Calculated properties

When the (10-10) surface of hexagonal NbC (niobium carbide) (P63/mmc, No. 194) (6.4 Å thick layer) is calculated with DFT (PBE), the average nearest-neighbor distance is 2.095 Å, the film thickness t from the outermost nuclear positions is 4.364 Å and the shortest interatomic distance d_min is 2.063 Å.
When ScGaO3 (R-3) is calculated with DFT (PBEsol) (remark: doubtful: the cell and its end members may not have kept one structure), the formation energy referenced to the R-3 phases of Sc2O3 and Ga2O3 is 32.76 meV/atom.
We ran PBE+D3(BJ) on a neutral Al-on-P antisite in Al2PAs (P-4m2) (32-atom cell, from the pure elements) and found that its formation energy is 4.21 eV.
When gallium-site germanium in wurtzite gallium arsenide (P63mc, No. 186) (1 of 24 replaced) is calculated with DFT (r2SCAN) (remark: doubtful: it includes the strain energy of another functional's geometry), the energy of substitution is 1.62 eV.
We ran WC on B2 VMn and found that its calculated electronic band gap is 0.00 eV.
When the (010) surface of VWSi4 (Cmmm) (15.6 Å film) is calculated with DFT (r2SCAN), the average nearest-neighbor distance is 2.524 Å, the film thickness t from the outermost nuclear positions is 14.04 Å and the shortest interatomic distance d_min is 2.470 Å.
We ran PW91 on a trigonal In2AlP2As(11-20) slab (P3m1, No. 156) (8.3 Å thick layer) and found that its calculated min. direct gap is 1.440 eV.
When a monoclinic Pd2Co3NiO6(100) slab (C2/m, No. 12) (21.4 Å thick layer) is calculated with DFT (PBE), the average nearest-neighbor distance is 1.896 Å, the film thickness t from the outermost nuclear positions is 20.00 Å and the shortest interatomic distance d_min is 1.839 Å.
When the (010) surface of TaNb (Cmmm) (11.6 Å film) is calculated with PET-OMAD-S (machine-learned potential), the surface energy is 2.30 J m⁻².
When a nanosheet of monoclinic BiSbSeTe2 (C2/m, No. 12) (1L) is calculated with PBE+D3, the ionization potential (IP) is 5.22 eV.
We ran DFT (PBEsol) on oxygen-site nitrogen in cassiterite (tin dioxide) (+3% equibiaxial strain parallel to (001), N doping level 6.25%) and found that its net magnetic moment of the simulation cell (spin only) is 1 μB and its largest atomic spin magnetic moment is 0.763 μB.
When the (11-20) surface of In4GaP3As2 (R3m) (4.2 Å film) is calculated with DFT (PBEsol), the CBM depth below vacuum is 3.67 eV.
In experiments on bulk AgO4I (I41/a), the optical gap is 1.69 eV (powder, direct, UV-vis diffuse reflectance). We ran DFT (PBEsol) on the (001) surface of AgO4I (I41/a) (11.7 Å film) and found that its calculated electronic band gap is 0.00 eV.
When monoclinic Sr3CdGe4Si (Cm, No. 8) is calculated with DFT (r2SCAN) (remark: doubtful: it includes the strain energy of another functional's geometry), the formation energy from the elements is -0.45 eV per atom.
We ran DFT (PBEsol) on the (100) surface of Cu2GaBS4 (I-4) (12.7 Å film) and found that its CBM depth below vacuum is 4.33 eV.
We ran DFT (PBEsol) on a neutral magnesium vacancy defect in tetragonal MgTa2O6 (magnesium tantalate) (P42/mnm, No. 136) (36-atom simulation cell) and found that its mean radial displacement of the defect's first coordination shell (positive outward) is 0.093 Å and its maximum change in position of a host atom is 0.137 Å.
We ran DFT (PBEsol) on the (10-10) surface of HfTa2C3 (P-3m1) (5.5 Å film) and found that its surface energy is 4.10 J m⁻².
When a hexagonal Re3N(11-20) slab (P-6m2, No. 187) (7.0 Å thick layer) is calculated with DFT (PBEsol), the workfunction is 4.82 eV.
When rhombohedral ordered In0.5Al0.5P0.5Sb0.5 (R3m, No. 160) is calculated with DFT (PBE) (remark: doubtful: the gap is so narrow that the bands may be crossed or inverted), the calculated electronic band gap is 0.05 eV.
When a gamma-molybdenum monocarbide(11-20) slab (P-6m2, No. 187) (5.8 Å thick layer) is calculated with DFT (r2SCAN), the density of electronic states g(E) within roughly 0.2 eV on either side of the Fermi level is 0.522 states/eV per atom.
In experiments on SnS (Pnma), the electron affinity is 3.65 eV (single crystal, 300 K, XPS and IPES). When a nanosheet of α-tin monosulfide (Pnma, No. 62) (2L) is calculated with DFT-LDA, the CBM depth below vacuum is 3.56 eV.
As measured, GaAlO3 (alloy, R-3c) has a band gap of 6.45 eV (film, XPS energy-loss onset). We ran PBE+D3 on a neutral Al-on-Ga antisite in GaAlO3 (R32) (40-atom cell) and found that its calculated largest eigenvalue gap in the neighborhood of the Fermi level is 4.194 eV and its calculated energy gap between occupied and unoccupied states is 4.194 eV.
We ran DFT (r2SCAN) on a cubic YSn3(111) slab (8.0 Å thick layer) and found that its average nearest-neighbor distance is 3.173 Å, its film thickness t from the outermost nuclear positions is 5.653 Å and its shortest interatomic distance d_min is 3.134 Å.
When orthorhombic ordered Ga0.5Al0.5Sb0.5As0.5 (I212121, No. 24) is calculated with DFT (PBE) (remark: doubtful), the average electronic part of the relative permittivity is 14.06.